DFT results

Compound	Space group	System	measured	Functional	Result
LiCu(CN)2	P3m1	-	-	DFT (r2SCAN)	energy of formation 0.01 eV/atom
ScPa3S4	Pm-3m	-	-	DFT (r2SCAN)	bulk modulus 128 GPa
manganese chromate (MnCrO4)	Cmmm	transition: Curie	-	r²SCAN+U fit to orders	Curie-Weiss temperature by the fit to orders 148 K
NaIn4Br5	Pmma	-	-	hybrid DFT (HSE06)	calculated band gap 1.10 eV
K2Fe4O7	P-31m	-	-	r²SCAN+U	density 4.26 g/cm³; energy above competing phases -5 meV/atom
boron oxide (B2O3)	C2	-	B2O3 (P3121): volume 9.05 Å³/atom (diffraction)	DFT-PBE	volume 28.5 Å³/atom
ZrAs2S5	C2	NSP calculation	-	vdW-DF-cx	energy of formation -0.67 eV/atom
distrontium germanide (Sr2Ge)	Fm-3m	-	-	hybrid DFT (HSE06)	calculated least direct gap 0.74 eV
TiAsTe	Immm	-	volume 20.00 Å³/atom (153 K, diffraction)	DFT (r2SCAN)	volume 20.3 Å³/atom
Bi2MnCrO6	P1	-	-	r²SCAN+U	density 8.37 g/cm³
NbMo	Cmmm	-	-	the RPA on formation and cohesion (on PBEsol's orbitals)	formation energy by the RPA -0.08 eV per atom
V3AlN	Pm-3m	-	-	DFT (r2SCAN)	largest atomic moment 0.79 μB; magnetisation 0.00 T; size of the spin polarisation at Fermi level 0.0 %; lead of parallel spins over the best other order -16 meV per magnetic atom